DFT results

We ran DFT (PBEsol) on LiBF<sub>4</sub> [Cmcm, #63] (remark: without LO-TO splitting) and found that its highest zone-center phonon frequency is 1091 cm⁻¹.

We ran PET-MAD-S 1.6 (machine-learned potential) on Al<sub>3</sub>As<sub>2</sub>Sb [I-4m2, #119] (remark: without LO-TO splitting) and found that its highest zone-center phonon frequency is 368 cm⁻¹.

We ran DFT (PBE) on Al<sub>2</sub>GaB<sub>2</sub>N<sub>5</sub> [R3m, #160] (remark: without LO-TO splitting) and found that its highest zone-center phonon frequency is 1132 cm⁻¹.

We ran PET-MAD-S 1.6 (machine-learned potential) on Ti<sub>4</sub>CN<sub>3</sub> [Pm-3m, #221] (at 5 GPa) (remark: without LO-TO splitting) and found that its highest zone-center phonon frequency is 586 cm⁻¹.

When zincblende Si<sub>0.5</sub>Ge<sub>0.5</sub> (-2% uniaxial strain along [111]) is calculated with PET-OMAD-S (machine-learned potential) (remark: without LO-TO splitting), the highest zone-center phonon frequency is 411 cm⁻¹. Experiment gives Si0.5Ge0.5 (diamond-type random alloy, Fd-3m) a highest zone-centre phonon of 490 cm⁻¹ (film, 300 K, Raman scattering).

We ran DFT (PBE) on ReO3-type WO<sub>3</sub> (+3% uniaxial strain along [111], other dimensions held) (remark: without LO-TO splitting) and found that its highest zone-center phonon frequency is 544 cm⁻¹.

When KLaHf2O6 [P4/mmm] is calculated with DFT (PBE) (remark: without LO-TO splitting), the highest zone-center phonon frequency is 750 cm⁻¹.

When Ba<sub>2</sub>ZrRuO<sub>6</sub> (barium zirconium ruthenium oxide) [P4/mmm, #123] is calculated with MACE-MPA-0 (machine-learned potential) (remark: without LO-TO splitting), the highest zone-center phonon frequency is 657 cm⁻¹.

When A15 Ti3Ir [Pm-3n] (-0.8% uniaxial strain along [111]) is calculated with PET-MAD-S 1.6 (machine-learned potential) (remark: without LO-TO splitting), the highest zone-center phonon frequency is 314 cm⁻¹.

We ran PET-MAD-S 1.6 (machine-learned potential) on W<sub>2</sub>Ta intermetallic [Fmmm, #69] (remark: without LO-TO splitting) and found that its highest zone-center phonon frequency is 167 cm⁻¹.

When AlGaAsSb [P3m1, #156] (-1.6% uniaxial strain along [0001]) is calculated with DFT-LDA (remark: without LO-TO splitting), the highest zone-center phonon frequency is 333 cm⁻¹.

We ran PET-OMat-S (machine-learned potential) on Fe3Al [Fm-3m] (at 10 GPa) (remark: without LO-TO splitting) and found that its highest zone-center phonon frequency is 402 cm⁻¹.

We ran DFT (PBE) on TiSiO4 [F-43m] (remark: without LO-TO splitting) and found that its highest zone-center phonon frequency is 1053 cm⁻¹.

We ran r2SCAN meta-GGA on a sheet of SnS2 (+3% biaxial strain in its plane) (remark: without LO-TO splitting) and found that its highest zone-center phonon frequency is 340 cm⁻¹.

When anatase-type SnO<sub>2</sub> [I4<sub>1</sub>/amd, #141] (on the lattice of ZrO2) is calculated with DFT (PBE) (remark: without LO-TO splitting), the highest zone-center phonon frequency is 693 cm⁻¹. Experiment gives unstrained SnO2 (rutile, P42/mnm) a highest zone-centre phonon of 776 cm⁻¹ (single crystal, B2g, Raman).

We ran DFT (PBEsol) on wurtzite GaAs (on the lattice of AlAs) (remark: without LO-TO splitting) and found that its highest zone-center phonon frequency is 262 cm⁻¹. Measurements on GaAs (P63mc) find a highest zone-centre phonon of 267 cm⁻¹ (nanostructure, Raman scattering at room temperature).

We ran DFT (PBE) on an ultrathin sheet of NbSe<sub>2</sub> (niobium selenide) (+1.5% uniaxial strain in its plane, at right angles to a shortest lattice vector) (remark: without LO-TO splitting) and found that its highest zone-center phonon frequency is 282 cm⁻¹.

We ran PET-OMAD-S (machine-learned potential) on CuPt-type GaAs<sub>0.5</sub>Sb<sub>0.5</sub> (remark: without LO-TO splitting) and found that its highest zone-center phonon frequency is 244 cm⁻¹.

We ran PBE+D3(BJ) on ordered CsCl<sub>0.5</sub>Br<sub>0.5</sub> [P4/mmm, #123] (remark: without LO-TO splitting) and found that its highest zone-center phonon frequency is 121 cm⁻¹.

We ran DFT-LDA on MgCdTe2 [P4/mmm] (-1.5% uniaxial strain along [001]) (remark: without LO-TO splitting) and found that its highest zone-center phonon frequency is 189 cm⁻¹.

When Ge3Sn [P63mc] is calculated with DFT (PBEsol) (remark: without LO-TO splitting), the highest zone-center phonon frequency is 270 cm⁻¹.

We ran DFT-LDA on Li<sub>4</sub>AsI [I4/mmm, #139] (remark: without LO-TO splitting) and found that its highest zone-center phonon frequency is 381 cm⁻¹.

We ran PET-OMat-S (machine-learned potential) on CoNi<sub>3</sub> intermetallic [P4/mmm, #123] (remark: without LO-TO splitting) and found that its highest zone-center phonon frequency is 250 cm⁻¹.

When rocksalt LaSe (at 6 GPa) is calculated with rev-vdW-DF2 (remark: without LO-TO splitting), the highest zone-center phonon frequency is 206 cm⁻¹.

We ran DFT (PBE) on NiWMoAl intermetallic [F-43m, #216] (remark: without LO-TO splitting) and found that its highest zone-center phonon frequency is 293 cm⁻¹.

When ordered W<sub>0.5</sub>Mo<sub>0.5</sub>Se<sub>2</sub> [P-6m2, #187] (+3% biaxial strain in the (0001) plane) is calculated with DFT-LDA (remark: without LO-TO splitting), the highest zone-center phonon frequency is 345 cm⁻¹.

We ran PET-MAD-S 1.6 (machine-learned potential) on As<sub>2</sub>GaN<sub>3</sub> [Pm, #6] (remark: without LO-TO splitting) and found that its highest zone-center phonon frequency is 871 cm⁻¹.

We ran CHGNet 0.3.0 (machine-learned potential) on Bi<sub>2</sub>MnAlO<sub>6</sub> (bismuth manganese aluminum oxide) [Amm2, #38] (remark: without LO-TO splitting) and found that its highest zone-center phonon frequency is 609 cm⁻¹.

We ran optB86b-vdW on inverse perovskite SnCa<sub>3</sub>O (+1.5% biaxial strain in the (001) plane, other dimensions held) (remark: without LO-TO splitting) and found that its highest zone-center phonon frequency is 302 cm⁻¹.

When HfSiO4 [I-4m2] is calculated with DFT (PBEsol) (remark: without LO-TO splitting), the highest zone-center phonon frequency is 803 cm⁻¹. As measured, HfSiO4 (I41/amd) has a highest zone-centre phonon of 1022 cm⁻¹ (powder, Raman spectroscopy).

We ran PET-MAD-S 1.6 (machine-learned potential) on rocksalt PbSe [Fm-3m, #225] (remark: without LO-TO splitting) and found that its highest zone-center phonon frequency is 45 cm⁻¹. When PbSe (Fm-3m) is measured, the zone-centre TO phonon is 44 cm⁻¹ (300 K).

We ran DFT (PBEsol) on nitratine (NaNO<sub>3</sub>) (+0.75% biaxial strain in the (0001) plane) (remark: without LO-TO splitting) and found that its highest zone-center phonon frequency is 1411 cm⁻¹. Experiment gives NaNO3 (R-3c) a highest zone-centre phonon of 1384 cm⁻¹ (powder, film, micro-Raman).